- o-FeLuO$_3$: DFT (r2SCAN) net magnetic moment 0.00 μB/atom; vs observed: saturation moment per atom = 0.0108 μB (orthoferrite, in a saturating field, weak ferromagnetic moment of canted antiferromagnet)
- Cd$_{36}$BSe$_{24}$S$_{12}$ (space group P1, #1), spin-unpolarized: r²SCAN+rVV10 formation energy -0.68 eV/atom
- Mo2Si (space group I4/mcm): DFT-PBEsol bulk modulus 260 GPa
- Cd$_2$MgSe$_2$S (space group Imm2, #44), (100) surface plane: r²SCAN+rVV10 surface energy 0.49 J/m2
- Sn$_2$Ni$_4$Ca (space group I4/mcm, #140): r²SCAN+rVV10 formation energy -0.33 eV/atom
- HfNi6Si4 (space group R-3m), (01-12) surface: DFT (r2SCAN) surface energy 1.85 J/m2
- Cu$_3$AsSeS$_3$ (space group Cm, #8): RPBE adsorption energy of H by RPBE -0.57 eV, adsorption energy of OH by RPBE 0.71 eV
- zinc-blende GeC: DFT (r2SCAN) net magnetic moment 0.00 μB/atom
- CdV$_2$C (space group P6$_3$/mmc, #194): DFT (r2SCAN) formation energy -0.36 eV/atom
- BaGa2As2 (space group P2/m): hybrid DFT (HSE06) computed least direct gap 0.55 eV
- Mg4HgS5 (space group I-4): hybrid DFT (HSE06) computed least direct gap 3.48 eV, computed band gap with spin-orbit coupling 3.45 eV
- CaAgZn (space group C2/m), (20-1) surface: r²SCAN+rVV10 work function 2.96 eV
- alpha-SrSiO$_3$: r²SCAN+rVV10 volume 14.7 Å³/atom; vs observed: volume = 14.87 Å³/atom (293 K, diffraction)
- BeFe$_2$Si (space group I4/mmm, #139): DFT (r2SCAN) shear modulus 112 GPa, Young's modulus 267 GPa
- LaRuSbO6 (space group P312): DFT (r2SCAN) formation energy -2.08 eV/atom
- Rb24La7YSb16O48 (space group P-3m1): DFT (r2SCAN) net magnetic moment 0.00 μB/atom
- Sn$_7$Ba$_{16}$CS$_{32}$ (space group P1, #1): DD-r²SCANH with r²SCAN's spin-orbit coupling computed band gap 3.54 eV
- Ga$_8$Te$_{12}$Se$_3$ (space group C2/c, #15): r²SCAN+rVV10 computed band gap 0.91 eV
- ordered Hf$_{0.5}$Zr$_{0.5}$ (space group P4/mmm, #123): DFT (r2SCAN) net magnetic moment 0.00 μB/atom
- WN$_{18}$ (space group P$\bar{3}$, #147), (10$\bar{1}$0) surface plane: r²SCAN+rVV10 ionization energy 7.22 eV
- BiAs (space group R3m): r²SCAN+rVV10 net magnetic moment 0.00 μB/atom
- ordered Mg$_{0.5}$Hg$_{0.5}$SiAs$_2$ (space group I$\bar{4}$, #82): DD-RSH-CAM with spin-orbit coupling computed excess of the least direct gap over the band gap by DD-RSH-CAM 0.00 eV
- Ni$_5$Ge$_3$ (space group C2/c, #15), (111) surface plane, spin-unpolarized: DFT (r2SCAN) surface energy 1.61 J/m2
- LaCa$_2$Ge$_4$ (space group Immm, #71): DFT (r2SCAN) bulk modulus 58 GPa
- Bi$_3$Ca$_2$Ba$_2$ (space group Fdd2, #43): r²SCAN+rVV10 net magnetic moment 0.00 μB/atom
- Sc$_5$O$_7$ (space group C2/m, #12): r²SCAN+rVV10 shear modulus 90 GPa, Young's modulus 227 GPa
- W$_8$Sn$_7$PdO$_{32}$ (space group C2, #5), (11$\bar{1}$) surface plane: DFT (r2SCAN) surface energy 0.39 J/m2
- 2H-CoAgO$_2$, (10$\bar{1}$0) surface plane, spin-unpolarized: r²SCAN+U+rVV10 surface energy 1.60 J/m2
- Ag, spin-unpolarized: r²SCAN+rVV10 formation energy 0.00 eV/atom
- AgPd$_{14}$Sb (space group P4/mmm, #123): DFT (r2SCAN) shear modulus 42 GPa, Young's modulus 118 GPa
- Ce$_3$LiS$_6$ (space group Cmc2$_1$, #36): r²SCAN+rVV10 bulk modulus 66 GPa
- SnY$_3$Te$_2$ (space group C2/c, #15): r²SCAN+rVV10 formation energy -1.43 eV/atom